Simulation summary

At the DFT (PBEsol) level, Ga incorporated on the In sublattice in Ba2InSbO6 [Fm-3m] (1 in 4) shows a ΔE_sub of -0.24 eV.
According to AM05, MgY2Au [P4/mmm] (remark: doubtful: it includes the strain energy of another functional's geometry) has a formation energy from the elements of -0.46 eV per atom.
According to DFT-LDA, I incorporated on the Se sublattice in Cd3SeTe2 [Cc] (1 in 6) (remark: doubtful: it includes the strain energy of another functional's geometry) has a ΔE_sub of 0.78 eV.
At the r2SCAN meta-GGA level, In incorporated on the Al sublattice in Nb2WAlC2 (niobium tungsten aluminum carbide) [P63mc] (1 in 8) shows a D(E) averaged from about 0.4 eV below to about 0.4 eV above EF of 0.381 states/eV per atom.
According to r2SCAN meta-GGA, the (100) surface plane of TaNiP (tantalum nickel phosphide) [Pnma] (9.1 Å film) has a mean nearest-neighbour (NN) spacing of 2.343 Å, a geometric slab thickness excluding atomic radii of 8.645 Å and a min. internuclear distance of 2.171 Å.
According to HSE06 hybrid DFT, Hf incorporated on the La sublattice (site 1 of 2) in La4MnOSe6 [P63mc] (1 in 8) has a calculated largest eigenvalue gap in the neighborhood of the Fermi level of 2.038 eV, a net spin magnetisation per cell of 9 μB and a largest local magnetic moment (spin contribution) of 4.450 μB.
According to optB88-vdW, a neutral Sb-on-Bi antisite in Li2BiSbTe4 [P2/m] (32-atom cell, from the pure elements) (remark: doubtful: it includes the strain energy of another functional's geometry) has a formation energy E_f of 0.33 eV.
According to DFT-LDA, a neutral S vacancy defect in PdNi2S4 (palladium nickel sulfide) [I41/amd] (28-atom cell, from the pure elements) (remark: doubtful: it includes the strain energy of another functional's geometry) has a formation energy E_f of 1.78 eV.
According to r2SCAN meta-GGA, a two-dimensional (2D) nanosheet of ordered Hf0.4Zr0.6Se1.4Te0.6 [Cm] (1 layer) (remark: doubtful: it includes the strain energy of another functional's geometry) has a formation energy from the elements of -1.38 eV per atom.
According to DFT (PBEsol), ordered Cs0.5Rb0.5BiH [P1] has a mass per unit volume of 5.275 g/cm^3, a mean nearest-neighbour (NN) spacing of 2.237 Å, an average bond length from Cs to its 3 closest atoms of 3.171 Å and an average bond length from Rb to its 3 closest atoms of 3.114 Å.
At the HSE06 hybrid DFT level, intermetallic RuCuZn2 [Fm-3m] shows a D(E) averaged from about 0.2 eV below to about 0.2 eV above EF of 0.197 states/eV per atom and a Fermi velocity averaged over the Fermi surface of 8.747 10⁵ m/s.
At the DFT (PBEsol) level, the (110) surface plane of Co3Ni2Si5 (cobalt nickel silicide) [P4/mmm] (7.9 Å film) shows a D(E) averaged from about 0.2 eV below to about 0.2 eV above EF of 0.585 states/eV per atom.
At the DFT-LDA level, intermetallic AuCu [P-3m1] (remark: doubtful) shows a D(E) averaged from about 0.4 eV below to about 0.4 eV above EF of 0.308 states/eV per atom.
At the SevenNet-l3i5+D3(BJ) (machine-learned potential) level, PbO2 [I4/m] shows an average volume per atom of 17.9 Å^3/atom. When PbO2 (P42/mnm) is measured, the volume is 13.87 Å³/atom (diffraction).
At the HSE06 hybrid DFT level, the (11-20) surface of Be6NiZn [R-3m] (3.7 Å film) (remark: doubtful: it includes the strain energy of another functional's geometry) shows an E_surf of 1.73 J m-2.
According to r2SCAN meta-GGA, Hf4Ti8BiSb3 (hafnium titanium bismuth antimonide) [Cm] has a formation energy from the elements of -0.38 eV per atom.
According to r2SCAN meta-GGA, Mo incorporated on the Cr sublattice in BaCrO4 (barium chromium oxide) [I41/a] (1 in 10) has a ΔE_sub of -1.11 eV.
According to Stillinger-Weber (force field), Cd4ZnHgTe6 (cadmium zinc mercury telluride) [P1] has a compression modulus of 44 GPa.
At the DFT (PBEsol) level, neutral B at an interstitial site in ordered W0.75Mo0.25Ru3 [Pmm2] (32-atom cell) shows a D(E) averaged from about 0.4 eV below to about 0.4 eV above EF of 0.862 states/eV per atom.
At the HSE06 hybrid DFT level, a neutral Sc vacancy defect in intermetallic Sc3Pd2Zn3 [P-62m] (24-atom cell, from the pure elements) (remark: doubtful: it includes the strain energy of another functional's geometry) shows a formation energy E_f of 2.50 eV.
At the r2SCAN meta-GGA level, In substituting for Ga (site 2 of 2) in Ti4AuGa3 [P4/mmm] (1 in 12) shows a lattice constant a of 2.830 Å, a unit-cell edge length c of 15.92 Å, an average bond length at the dopant site (12 nearest neighbors) of 2.856 Å and a relative change in volume per atom of 1.464 %.
At the vdW-DF-cx level, a neutral In vacancy defect (next to 2 Cl and 4 I) in ordered InCl0.25I0.75 [Cmmm] (32-atom cell) (remark: doubtful: the cell's symmetry or starting geometry may have kept it from a lower structure) shows a calculated largest eigenvalue gap in the neighborhood of the Fermi level of 1.147 eV and a calculated gap between the highest occupied and lowest unoccupied levels of 0.000 eV.
According to WC, Co [Fm-3m] has a D(E) averaged from about 0.4 eV below to about 0.4 eV above EF of 1.194 states/eV per atom, an electron spin polarization in an energy window around EF of -61.67 % and a largest local magnetic moment (spin contribution) of 1.622 μB. In the lab, Co (cubic close-packed (fcc), nanocrystalline, Fm-3m) shows an ordered moment of 1.8 μB (film, 21.6 nm, for Co, 300 K, SQUID magnetometry).
According to HSE06 hybrid DFT, neutral N at an interstitial site in intermetallic Ba3Pd4Au4 [I-42m] (33-atom cell) (remark: doubtful: the average over energy may be far from the value at the Fermi level itself, and can even change the other way) has a D(E) averaged from about 0.4 eV below to about 0.4 eV above EF of 0.162 states/eV per atom.